HSEsol run on Li2BaGeS4 in I-42m finished: atomic volume = 22 Å³ per atom
PBE run on K₄NbO₁₂Sb₃ in R3̄m, rhombohedral, compare: mixture finished: equilibrium volume V0 (GGA-PBE) = 15.09 Å³ per atom, formation energy ΔEf at the Perdew–Burke–Ernzerhof level = -1.782 eV atom⁻¹
r2SCAN run on Cs2BaTa2O7 in I4/mmm finished: rigidity modulus = 47.8 GPa, E = 117 GPa
r²SCAN+rVV10 run on CdNa₂S₂ in Ibam, orthorhombic finished: ΔHf = -1.1 eV atom⁻¹
PBE run on AlCl₇KSb in Cc, monoclinic finished: ΔHf = -1.4 eV atom⁻¹
r2SCAN run on ClFeLiMoO₄ in P2₁/m, monoclinic finished: highest magnetic moment on any atom = 3.32 Bohr magnetons, μ0M = 0.00 T, lowest energy among non-FM spin configurations, referenced to FM = -37 meV per magnetic atom
r²SCAN+U run on FeO₅Sr₃ in P1̄, triclinic finished: atomic volume = 15 Å³ per atom
PBE+U run on LiNiO₄V in Imma, orthorhombic finished: highest magnetic moment on any atom = 1.71 Bohr magnetons, μ0M = 0.00 T, lowest energy among non-FM spin configurations, referenced to FM = -2 meV per magnetic atom
r²SCAN+rVV10 run on anti-Th3P4-type Nd₄Sb₃ finished: bulk modulus B0 = 66 GPa
r2SCAN run on CdCu₂O₂ in I4̄2d, tetragonal finished: atomic volume = 14 Å³ per atom
r2SCAN run on Al₂CoZn in P4/mmm, tetragonal finished: highest magnetic moment on any atom = 0.93 Bohr magnetons, μ0M = 0.00 T, abs(P(EF)) = 0.0 %, lowest energy among non-FM spin configurations, referenced to FM = -19 meV per magnetic atom
r²SCANh run on rock salt BaS finished: atomic volume = 33 Å³ per atom; vs measured: volume 32.58 Å³/atom (diffraction)
r2SCAN run on Hf3Ni20Si6 in Fm-3m finished: magnetic moment per atom = 0.0 Bohr magnetons per atom
r2SCAN run on AlBaN₅Pa₂ in Immm, orthorhombic finished: magnetic moment per atom = 0.0 Bohr magnetons per atom
PBEsol+DMFT at 600 K run on Mn2ThO6 in P-31m, double counting: following, kelvin: 600 finished: relative spectral weight of the magnetic ions at the poorer edge of that gap = 63 %
r2SCAN run on OsTa₃ in P4/mmm, tetragonal finished: ΔHf = -0.3 eV atom⁻¹
r²SCAN+rVV10 run on IrLiS₂ in Pnma, orthorhombic finished: density ρ = 7.31 g cm⁻³, energy relative to the most stable decomposition products = 35 meV atom⁻¹, cohesive energy = 4.70 eV atom⁻¹
PBE run on PtW in P4/mmm, tetragonal finished: rigidity modulus = 150 GPa, E = 385 GPa
HSE06 run on Ba₃CdO₉Ta₂ in P3̄m1, trigonal finished: atomic volume = 14 Å³ per atom
r²SCAN+rVV10 run on Tl2HgI4 in Fd-3m finished: atomic volume = 44 Å³ per atom
r²SCANh run on La4B3N6 in C2/m finished: atomic volume = 15 Å³ per atom
r²SCAN+rVV10 run on FO₃TaZn in P1̄, triclinic finished: magnetic moment per atom = 0.0 Bohr magnetons per atom
r2SCAN run on NaBF4 in I-4 finished: density ρ = 1.39 g cm⁻³, cohesive energy = 4.91 eV atom⁻¹; vs measured: NaBF4 (ferruccite, Cmcm): density 2.4 g/cm³
r²SCANh run on defect chalcopyrite CdGa2Se4 in I-4 finished: atomic volume = 26 Å³ per atom; vs measured: volume 25.28 Å³/atom (diffraction)
r2SCAN run on Rb2Cu2Hf5Te10 in C2/m, no spin finished: computed band-gap energy = 0.0 eV
r2SCAN run on Bi₂CoTi₄ in I4/mcm, tetragonal finished: ΔHf = -0.3 eV atom⁻¹
AFQMC on cohesion (against r²SCAN) run on F₂HLi in R3̄m, rhombohedral finished: AFQMC correction to E_coh = 0.03 eV atom⁻¹
PBE run on FOV in Fddd, orthorhombic finished: ΔHf = -2.4 eV atom⁻¹
r2SCAN run on BiF₄K in P2₁/m, monoclinic finished: electronic part of the relative permittivity at the r²SCAN level = 2.75
r2SCAN run on CsAcMgTe3 in Cmcm finished: density ρ = 4.90 g cm⁻³, energy relative to the most stable decomposition products = 7 meV atom⁻¹, cohesive energy = 3.67 eV atom⁻¹
r²SCAN+rVV10 run on BiS₂Tl in C2/c, monoclinic finished: rigidity modulus = 14 GPa, E = 35 GPa
r2SCAN run on InIrF6 in R-3 finished: ΔHf = -2.1 eV atom⁻¹